wurtzite indium(III) arsenide was studied in r2SCAN0, where its mean atomic volume equals 27.8 Å3/atom. When InAs (F-43m) is measured, the volume is 27.79 Å³/atom (diffraction).